First-principles data

With PBE, we obtain for In2MgHfSe4 (space group P-3m1, #164) (remark: doubtful: it includes the strain energy of another functional's geometry) a formation energy of -0.70 eV per atom. Calculations on ThSbS (space group P4/nmm, #129) with SevenNet-0 (machine-learned potential) yield a lowest optical phonon at the zone centre (negative if imaginary) of 40.07 cm⁻¹. Calculations on Ga2Ta3 (space group P4/mbm, #127) (using the Be2Ta3 cell parameters) with PBEsol yield a mean distance to the nearest neighbour of 2.409 Å and a mean distance from the Ga site to its first shell of neighbours of 2.287 Å. With PBEsol, we obtain for TaVO5 (space group P2/m, #10) (remark: doubtful) a mean electron effective mass of 0.78 electron masses. Calculations on wurtzite InAs (space group P63mc, #186) with GFN1-xTB (tight binding) yield a bulk modulus of 53 GPa. Experiment gives InAs (zincblende, F-43m) a bulk modulus of 58.1 GPa. Calculations on Nb2RhGa (space group Pmmm, #47) with PBE yield a density of states within about 0.2 eV of the Fermi level of 0.600 states/eV per atom and a mean Fermi velocity of 4.876 10⁵ m/s. Calculations on BAlSbAs (space group P1, #1) with PET-MAD-S 1.6 (machine-learned potential) yield a volume of 20.8 Å³ per atom. Calculations on TaW3Si8 (space group Pmmm, #47) with LDA yield a density of states within about 0.4 eV of the Fermi level of 0.218 states/eV per atom. Calculations on hcp Co (space group P63/mmc, #194) with LDA yield a bulk modulus of 265 GPa. In experiments on it, the bulk modulus is 191.4 GPa (300 K). With rVV10, we obtain for Al2NCl (space group P3m1, #156) a volume of 18.7 Å³ per atom. Calculations on cubic perovskite SrNbO3 with PBE yield a shear modulus (Hill average) of 83.99 GPa, a Young's modulus (Hill average) of 217.1 GPa, an elastic constant C11 of 345.3 GPa, an elastic constant C12 of 88.39 GPa, an elastic constant C44 of 62.78 GPa and a Poisson's ratio (Hill average) of 0.292. With PBE, we obtain for hexagonal CdTe a calculated smallest direct gap of 0.779 eV. In the lab, CdTe (P63mc) shows a band gap of 1.47 eV (film, UV-Vis absorption). Calculations on CdZnGe4O10 (space group Amm2, #38) with HSE06@PBE yield a calculated band gap of 3.17 eV. Calculations on BAs (space group P63/mmc, #194) with LDA (remark: doubtful) yield an elastic constant C44 of 6.95 GPa and a Poisson's ratio (Hill average) of 0.223. Experiment gives BAs (cubic, F-43m) a Poisson's ratio of 0.22. With PBEsol, we obtain for PbHgSSe (space group P63mc) a hole mass (harmonic mean over directions) of 1.542 m_e. Calculations on Fe3O4 (space group Fd-3m) with PBEsol yield a volume of 9.3 Å³ per atom. Experimentally, it has a volume of 10.56 Å³/atom (diffraction).